| compound | space group | theory | result | observed |
|---|---|---|---|---|
| kawazulite (Bi₂Te₂Se) | - | r²SCAN+rVV10 | frequency of the lowest Γ-point optical mode 37 cm⁻¹; maximum zone-center phonon frequency with LO-TO splitting 158 cm⁻¹; mean wavenumber of the polar vibrational modes 74 cm⁻¹ | - |
| ErGa₃ | #221 | PBEsol, at 300 K with vibrations | mean atomic volume at T = 300 K from the PBEsol functional with lattice vibrations 18.47 Å³/atom | volume = 18.67 Å³/atom (diffraction) |